First-principles data

Within PET-OMat-S (machine-learned potential), Pb1 Si1 Zr2 in Pmn21 is found to have a volume of 22 Å³ per atom. Cr1 Fe1 In1 O4 in R3m was studied in DFT (PBE), where its volume equals 12 Å³ per atom. Within DFT (PBEsol), Pb2Zr2Ni3O8 in I4/mmm is found to have a volume of 14 Å³ per atom. Within PET-OMAD-S (machine-learned potential), ordered Si1.5Ge0.5C in P3m1 (at 4 GPa) is found to have a volume of 13 Å³ per atom. Ba1 Hf1 O6 Sr1 Zr1 in Pmmm was studied in PET-OMat-S+D3(BJ) (machine-learned potential), where its volume equals 14 Å³ per atom. Mo1 Nb1 Re1 S8 W1 in Pmm2 was studied in DFT-LDA, where its volume equals 17 Å³ per atom. Within DFT (PBE), rocksalt lead selenide is found to have a volume of 30 Å³ per atom. In experiments on PbSe (Fm-3m), the volume is 28.67 Å³/atom (298 K, diffraction). Ag1 Al1 Li2 in Fm-3m was studied in DFT (PBEsol), where its volume equals 15 Å³ per atom. As measured, Ag1 Al1 Li2 (F-43m) has a volume of 16.00 Å³/atom (diffraction). Cd2 Mg1 S4 Zn1 in Pmmm (at 3 GPa) was studied in DFT (PBE), where its volume equals 19 Å³ per atom. Within PBE+D3(BJ), Cl6 Pb1 Si1 in C2 (-1.2% uniaxial strain along [100]) is found to have a volume of 28 Å³ per atom. dinickel silicide in P-62m (at 5 GPa) was studied in PET-MAD-S 1.6 (machine-learned potential), where its volume equals 10 Å³ per atom. Measurements on Ni2Si (P63/mmc) at ambient pressure find a volume of 10.22 Å³/atom (diffraction). Within DFT (PBE), Be3 Hg1 S4 in Cm is found to have a volume of 17 Å³ per atom. YbC6 in P63/mmc (-0.75% biaxial strain in the (0001) plane) was studied in DFT (r2SCAN), where its volume equals 10 Å³ per atom. Within DFT (PBEsol), Ge3 S2 Se3 Sn3 Te1 in Amm2 (at 1.5 GPa) is found to have a volume of 23 Å³ per atom. Within PET-MAD-S 1.6 (machine-learned potential), AgInTe2 in R3m is found to have a volume of 34 Å³ per atom. Experimentally, AgInTe2 (I-42d) has a volume of 33.02 Å³/atom (diffraction). Mo1 Na2 O6 Ti1 in P4/mmm was studied in WC, where its volume equals 11 Å³ per atom. Within DFT (PBE), CrB-type calcium monosilicide is found to have a volume of 24 Å³ per atom. When it is measured, the volume is 24.22 Å³/atom (diffraction). ordered GaP0.8Sb0.2 in Imm2 was studied in GFN1-xTB (tight binding), where its volume equals 24 Å³ per atom. Ir1 Mo1 O5 in Amm2 (-0.8% biaxial strain in the (001) plane) was studied in DFT (PBEsol), where its volume equals 13 Å³ per atom. Within PET-OMat-S (machine-learned potential), Al1 In1 O6 Zn3 in R3m (at 5 GPa) is found to have a volume of 12 Å³ per atom. Within PET-OMat-S (machine-learned potential), Hg2 Te3 Zn1 in C2 (-1% biaxial strain in the (100) plane) is found to have a volume of 31 Å³ per atom. Within rigid-ion Morse (force field), Mg4 O8 Si1 Sn1 in F-43m (+1.5% biaxial strain in the (001) plane) is found to have a volume of 11 Å³ per atom. α-bismuth triborate was studied in MACE-MPA-0 (machine-learned potential), where its volume equals 12 Å³ per atom. In the lab, it shows a volume of 11.13 Å³/atom (diffraction). Pt1 S8 Sn1 Zr2 in C2/m was studied in PET-OMat-S (machine-learned potential), where its volume equals 23 Å³ per atom.